We ran PBE+D3(BJ) on WMoSe4 (P-6m2) (-0.8% biaxial strain in the (0001) plane) and found that its orientationally averaged effective hole mass (harmonic average) is 0.936 m_0, its ΔE vs. the undeformed cell is 1.936 meV atom⁻¹ and its average in-plane normal stress (+ tensile, − compressive) is -1.873 GPa.
We ran GGA-PBE on NbAlN2 (P-3m1) and found that its a-axis length is 2.907 Å, its unit cell dimension c is 5.354 Å, its density is 6.268 g/cm³, its average distance from each atom to its closest neighbor is 2.098 Å, its minimum distance from N to its nearest neighbors is 2.046 Å and its maximum first-shell bond length around nitrogen is 2.256 Å.
When NiAs-type CoSb (P63/mmc) is calculated with LDA, the electronic density of states near the Fermi level (within about 0.2 eV) is 0.609 states/eV per atom and the Fermi-surface average of v_F is 5.364 10⁵ m/s.
When an atomically thin sheet of PbCl2 is calculated with GGA-PBE, the mean in-plane stiffness (2D Young's modulus) is 16.23 N/m.
We ran LDA on TiSiC2 (P3m1) (-0.8% biaxial strain in the (11-20) plane) and found that its atomic volume is 11.2 Å³ per atom.
We ran PET-MAD-S 1.6 (machine-learned potential) on Pb2C (Imm2) (at 4 GPa) and found that its atomic volume is 23.3 Å³ per atom.
We ran MACE-MPA-0 (machine-learned potential) on MnFeB2 (P21/m) (+1% biaxial strain in the (001) plane) and found that its atomic volume is 7.9 Å³ per atom.
When LiCu (R-3m) (on the lattice of LiZn) is calculated with GGA-PBEsol, the average distance from each atom to its closest neighbor is 2.699 Å and the average distance from the Cu site to its 12 nearest neighbors is 2.726 Å.
When TiTaO4 (Cmmm) is calculated with AM05, the computed electronic band gap is 0.00 eV.
We ran GGA-PBEsol on Ni3In2Bi2 (C2/m) (+4.5% biaxial strain in the (100) plane) and found that its electronic density of states near the Fermi level (within about 0.2 eV) is 0.582 states/eV per atom, its ΔE vs. the undeformed cell is 25.38 meV atom⁻¹ and its average in-plane normal stress (+ tensile, − compressive) is 4.437 GPa.
When GeSnSi4N8 (P1) (-1.2% uniaxial strain along [100]) is calculated with GFN1-xTB (tight binding) (remark: doubtful), the orientationally averaged effective hole mass (harmonic average) is 2.509 m_0.
When Ga4Al3As7 (R3m) (R3m order with 14% unlike pairs) is calculated with LAK, the orientationally averaged effective hole mass (harmonic average) is 0.232 m_0.
We ran PET-OMAD-S (machine-learned potential) on CdZn5O6 (Cm) (+2% uniaxial strain along [100]) and found that its atomic volume is 12.5 Å³ per atom.
When MnPtAgSn (F-43m) (on the lattice of MnPtAgGe) is calculated with GGA-PBEsol, the computed electronic band gap is 0.00 eV.
We ran SevenNet-0 (machine-learned potential) on VTi3Si2Ge2 (Pm) (-2.4% biaxial strain in the (010) plane) and found that its atomic volume is 14.7 Å³ per atom.
We ran GGA-PBEsol on a sheet of InTe (+2% biaxial strain in its plane) and found that its computed minimum direct energy gap is 1.351 eV.
When CrP (P63/mmc) (on the lattice of CrAs) is calculated with optB88-vdW, the net spin moment is 1.26 μ_B/atom.
We ran GGA-PBEsol on SrTiN2 (P4/nmm) (at 5 GPa) and found that its a-axis length is 3.821 Å, its unit cell dimension c is 7.529 Å, its density is 4.940 g/cm³, its average distance from each atom to its closest neighbor is 2.043 Å, its minimum distance from N to its nearest neighbors is 1.814 Å and its maximum first-shell bond length around nitrogen is 2.018 Å. Experimentally, SrTiN2 (P4/nmm) at ambient pressure has a = 3.882, c = 7.701 Å (powder, diffraction).
When InAlO3 (R3c) (+0.5% biaxial strain in the (10-10) plane) is calculated with SevenNet-0 (machine-learned potential), the ΔE vs. the undeformed cell is 0.436 meV atom⁻¹ and the average in-plane normal stress (+ tensile, − compressive) is 1.327 GPa.
When an atomically thin sheet of ordered Ge0.25Sn0.75O is calculated with BLYP+SOC (remark: doubtful), the EA is 2.50 eV.
When rhombohedral YOF (started as R-3m) is calculated with GW (G0W0@PBE), the computed minimum direct energy gap is 7.122 eV. Measurements on it find a band gap of 7.2 eV (powder).
We ran SevenNet-0 (machine-learned potential) on Mg3B5C (Amm2) and found that its atomic volume is 9.2 Å³ per atom.
We ran GGA-PBE on In2NAs (P-4m2) and found that its ΔE_f is 0.13 eV/atom.
We ran rVV10 on Ge2BiInS5 (P3m1) (remark: without LO-TO splitting) and found that its highest-frequency Γ mode without LO–TO splitting is 274 cm⁻¹.